Calculated properties

Q: What does PBEsol give for HgFeAl4Se8 (space group F-43m) (+0.75% biaxial strain in the (001) plane)?
A: The highest spin moment of any atom is 3.238 Bohr magnetons, the strain energy is 0.548 meV per atom and the half-trace of the in-plane stress tensor (compression negative) is 0.563 GPa.

Task: estimate the PET-MAD-S 1.6 (machine-learned potential) result for Zr4Ge3Sn (space group P3m1).
Answer: ΔHf -0.1 eV atom⁻¹

Task: estimate the mBJ result for monoclinic Li2ZrO3 (space group C2/c) (+1% biaxial strain in the (001) plane).
Answer: computed Eg 5.0 eV
In experiments on unstrained Li2ZrO3 (C2/c), the smallest direct gap is 5.5 eV (powder, UV-vis diffuse reflectance).

Task: estimate the LDA result for Ta3B2Si (space group P-3m1) (+2.4% uniaxial strain along [0001], other dimensions held).
Answer: density of states within about 0.2 eV of the Fermi energy 0.415 states/eV per atom, strain energy 6.692 meV per atom and axial stress under uniaxial loading (tensile positive) 6.733 GPa

Task: estimate the LDA result for MnNi2Ge2 (space group Cmcm) (remark: doubtful).
Answer: volume per atom 13 A^3/atom

Task: estimate the PET-MAD-S 1.6 (machine-learned potential) result for Pb₃GeSe₄ (space group Pm3̄m, no. 221).
Answer: ΔHf -0.5 eV atom⁻¹

Q: What does PBEsol give for CdCO (space group I2₁2₁2₁, no. 24) (+3% equibiaxial strain in (001))?
A: The lattice parameter a is 3.838 angstrom, the unit-cell parameter c is 8.427 angstrom, the crystal density is 4.353 g/cm^3, the mean nearest-neighbour (NN) spacing is 1.680 angstrom, the shortest C–X distance (X in the first shell) is 1.432 angstrom and the longest center-to-vertex distance in the C coordination polyhedron is 1.432 angstrom.

Task: estimate the PBEsol result for Ti2ZrNbGe2Si6 (space group C222).
Answer: computed Eg 0.0 eV